First-principles data

Formula, Symmetry, Case, experimental value, Method, Remark, Result
CdTe2Zn, No. 115, under uniaxial strain of +1% in the [110] direction, -, Stillinger-Weber (force field), -, strain-induced change in total energy 0.415 meV/atom; tension-positive uniaxial stress 0.429 GPa
Fe2Ni, No. 71, -, -, optB86b-vdW, doubtful: it includes the strain energy of another functional's geometry, ΔH_f 0.04 eV atom⁻¹
Sr2SnO4 (strontium orthostannate), No. 138, "(001) in-plane biaxial strain of +3.6%, no out-of-plane cell relaxation", "unstrained Sr2SnO4 (Cmce): optical gap = 4.6 eV (roughly, at an unstated temperature, by optical absorption)", HSE06, -, calculated minimum vertical band gap 3.978 eV
C3Ge5PbSi7, No. 160, -, -, PET-MAD-S 1.6 (machine-learned potential), -, ΔH_f 0.38 eV atom⁻¹
Ga4N3P, No. 8, -, -, TASK, -, calculated minimum vertical band gap 0.455 eV
Ga8AsP3Sb4, C2, -, -, SOGGA11, -, calculated minimum vertical band gap 0.694 eV
ZnAl4As4S, R3m, -, -, GGA-PBEsol, -, V/N 22.2 Å3/atom
PtCuPTe2, Cmc21, -2% biaxial strain in the (100) plane, -, r²SCAN, -, lattice parameter a 4.060 Å; b-axis lattice constant 16.99 Å; lattice parameter c 6.127 Å; ρ 8.562 g/cc; mean nearest-neighbour (NN) spacing 2.454 Å; shortest Te–neighbor distance in the first coordination shell 2.471 Å
Cu2S3, No. 166, -, -, HSE06+D3(BJ), -, V/N 14.0 Å3/atom
C34H44, No. 2, under 1.5 GPa, "C34H44 (P-1): a = 5.392, b = 8.66, c = 15.19 Å (single crystal, 223.2 K, single-crystal X-ray diffraction, on the paper's own axes)", HSE06+D3, -, lattice parameter a 5.183 Å; b-axis lattice constant 8.170 Å; lattice parameter c 14.44 Å; ρ 1.284 g/cc; mean nearest-neighbour (NN) spacing 1.127 Å; shortest C–neighbor distance in the first coordination shell 1.078 Å
LaPt2Zn3, P6/mmm, -, -, WC, doubtful: it includes the strain energy of another functional's geometry, ΔH_f -0.70 eV atom⁻¹
HfS6Sn2, -, "freestanding sheet, biaxial in-plane strain ε = +2.4%", -, GGA-PBEsol, -, CBM depth below vacuum 5.76 eV
Hf4Se7Te, No. 156, -4.5% (0001) biaxial strain, -, HSE06+D3(BJ), -, calculated bandgap 0.00 eV
FeMoO4, Cmcm, on the lattice of CuMoO4, -, r²SCAN, -, magnetization M 0.67 μB/atom
SnFeH, Pmma, -, -, HISS, -, magnetization M 0.70 μB/atom
InCo5S8, C2/m, -, -, GGA-PBEsol, -, V/N 14.9 Å3/atom
ClFH8N2, No. 216, -, -, WC, -, V/N 7.4 Å3/atom
Na2InAlSe4, I-4, -, -, WC, -, G_VRH 8.42 GPa; Young's modulus (Voigt–Reuss–Hill average) 22.67 GPa; C11 56.78 GPa; C12 22.41 GPa; C13 23.82 GPa
AsSU, No. 139, -, "AsSU (PbFCl type, P4/nmm): density = 9.326 g/cm³ (X-ray diffraction)", GGA-PBEsol, -, ρ 10.02 g/cc; mean nearest-neighbour (NN) spacing 2.712 Å; lattice parameter a 3.817 Å; lattice parameter c 15.70 Å; mean bond length between the S site and its 5 nearest neighbours 2.752 Å
As4Ga5P, No. 44, -, -, GFN1-xTB (tight binding), -, V/N 23.7 Å3/atom
C6H2B2Cl2Se4, No. 2, -1% (001) biaxial strain, -, DD-r2SCANH, -, calculated bandgap 5.01 eV
36H-silicon carbide, No. 156, under uniaxial strain of +1.5% in the [0001] direction, -, GGA-PBEsol, -, strain-induced change in total energy 3.800 meV/atom; tension-positive uniaxial stress 7.795 GPa
AuCuSc3, No. 10, -, -, HSE06, -, V/N 21.1 Å3/atom
Cu2La2PbSn, No. 187, +1.6% (0001) biaxial strain, -, r²SCAN, -, strain perpendicular to the (0001) plane -1.598 %
C2N4O4S3, No. 15, -, "volume = 15.61 Å³/atom (293 K, diffraction)", r2SCAN+D3(BJ), -, V/N 14.9 Å3/atom
Ru2Se7Sr3, No. 139, -, -, r²SCAN, -, lattice parameter a 4.669 Å; lattice parameter c 27.20 Å; ρ 5.701 g/cc; mean nearest-neighbour (NN) spacing 2.689 Å
CoFe3Ni2, No. 12, same cell size and shape as Fe3CoPd2, -, rVV10, -, density of states within about 0.2 eV of the Fermi energy 1.001 states/eV per atom; spin polarization near the Fermi level -66.83 %; largest on-site spin moment 2.703 μ_B
ScMnAu2, P4/mmm, -, -, MACE-MPA-0 (machine-learned potential), not the ground state; without LO-TO splitting, highest optical phonon frequency at Γ 175 cm-1
S8TaV2W, No. 156, -, -, r2SCAN+D3(BJ), -, ΔH_f -1.11 eV atom⁻¹
Br2ClCs2INi, No. 6, same cell size and shape as Cs2PtIClBr2, -, GGA-PBEsol, -, θ_D from the mean sound velocity 116.6 K
AgSb2PSe2, I-4m2, -, -, r²SCAN, -, ΔH_f 0.08 eV atom⁻¹
Cu2ZnGeSe4, Pmn21, +0.8% biaxial strain in the (100) plane, "unstrained Cu2ZnGeSe4 (I-4): band gap = 1.38 eV (powder, diffuse reflectance)", HSE06, -, calculated bandgap 0.94 eV